Kr [Im-3m] was studied in HSE06+D3 (remark: doubtful), where its hole mass (harmonic mean over directions) equals 2.877 m_e.
orthorhombic YNiSe3 [Pnma] was studied in PBEsol, where its density equals 6.597 g/cm³, its mean distance to the nearest neighbour equals 2.510 Å, its lattice constant a equals 6.060 Å, its lattice constant b equals 9.044 Å, its lattice constant c equals 7.064 Å and its mean distance from the Se site to its 2 nearest neighbours equals 2.439 Å.
orthorhombic NiOBr [Pmmn] was studied in LDA, where its density of states within about 0.2 eV of the Fermi level equals 0.829 states/eV per atom and its largest spin moment on one atom equals 0.000 μB.
trigonal KHf2Cl6 [P-31m] was studied in HSE06, where its formation energy equals -1.62 eV per atom.
C7H5Br2NO2 [P-1] (at 2 GPa) was studied in DD-RSH-CAM, where its calculated band gap equals 4.84 eV.
Experimentally, Ar (solid, Fm-3m) at ambient pressure has an electron mass of 0.5 m_e (from Wannier series of Xe impurity, impurity exciton spectra). Ar [Fm-3m] (at 4 GPa) was studied in mTASK, where its electron effective mass equals 0.52 electron masses.
Within HSE06, In2Se [Pnnm] is found to have a density of states within about 0.4 eV of the Fermi level of 0.250 states/eV per atom.
Within GFN1-xTB (tight binding), trigonal In5GaP6 [P3m1] is found to have a shear modulus (Hill average) of 27.07 GPa, a Young's modulus (Hill average) of 71.79 GPa, an elastic constant C11 of 105.1 GPa, an elastic constant C12 of 51.17 GPa, an elastic constant C13 of 43.56 GPa and an elastic constant C33 of 134.4 GPa.
Within rev-vdW-DF2, monoclinic C2H3CuClN [P21/m] (keeping the C2H3AuClN lattice) is found to have a calculated band gap of 3.21 eV.
hexagonal ordered Hf0.5Zr0.5 [P-6m2] was studied in LDA, where its density of states within about 0.2 eV of the Fermi level equals 0.999 states/eV per atom and its mean Fermi velocity equals 2.929 10⁵ m/s.
Within r2SCAN, KCu3V4O12 [R-3] is found to have a largest spin moment on one atom of 0.820 μB.
cubic Co8Fe4AlSi3 [Pm-3m] (under biaxial strain of +3% in the (001) plane, other dimensions fixed) was studied in r2SCAN, where its magnetic moment equals 1.44 μB per atom.
orthorhombic ordered MnS0.25Se0.75 [Amm2] was studied in HSE06 (remark: not the ground state), where its largest spin moment on one atom equals 4.559 μB.
β-Bi2O3 was studied in r2SCAN, where its median energy of the optical transitions equals 6.026 eV.
Within LDA, MoIr3 [P63/mmc] (-1.5% uniaxial strain along [1-100]) is found to have a density of states within about 0.2 eV of the Fermi level of 0.598 states/eV per atom.
Experimentally, CaCO3 (R-3c) at ambient pressure has a volume of 12.27 Å³/atom (diffraction). Within rSCAN, post-aragonite CaCO3 [Pmmn] (at 6 gigapascals) is found to have a volume of 9.8 Å³ per atom.
cubic SmAuO3 [Pm-3m] was studied in TM, where its magnetic moment equals 1.09 μB per atom.
Lu2ScCuO6 [P-1] was studied in r2SCAN, where its onset of strong absorption (10 per μm) equals 1.630 eV, its reflectance at 589 nm equals 26.45 %, its refractive index at 589 nm equals 2.490, its extinction coefficient at 589 nm equals 1.167, its refractive index at 193 nm equals 2.220 and its extinction coefficient at 193 nm equals 0.651.
Within LDA, monoclinic Ga6S2Se2Te5 [C2/m] is found to have a density of states within about 0.4 eV of the Fermi level of 0.197 states/eV per atom.
Within r2SCAN, trigonal Al3SbAs2 [P-3m1] (ordering with P3m1 symmetry, 17% of pairs unlike) is found to have a formation energy of -0.16 eV per atom.
Within r2SCAN, tetragonal ordered In0.5Al0.5S [I-42d] is found to have a volume of 24.8 Å³ per atom.
Within PBEsol, Bi4S2SeTe3 [Imm2] is found to have a volume of 29.6 Å³ per atom.
Within r2SCAN, MgSnSb2 [I-42d] is found to have an elastic constant C33 of 56.60 GPa, an elastic constant C44 of 25.32 GPa, a Poisson's ratio (Hill average) of 0.303, a longitudinal speed of sound in a polycrystal of 3.770 km/s, a transverse speed of sound in a polycrystal of 2.006 km/s and an elastic Debye temperature of 204.4 K.
Within PBEsol, cubic Ca6Cd2N [Fm-3m] (+1% equibiaxial strain in (111)) is found to have a density of states within about 0.2 eV of the Fermi level of 0.837 states/eV per atom, an energy relative to the unstrained cell of 1.190 meV/atom and a mean in-plane stress, positive in tension of 0.692 GPa.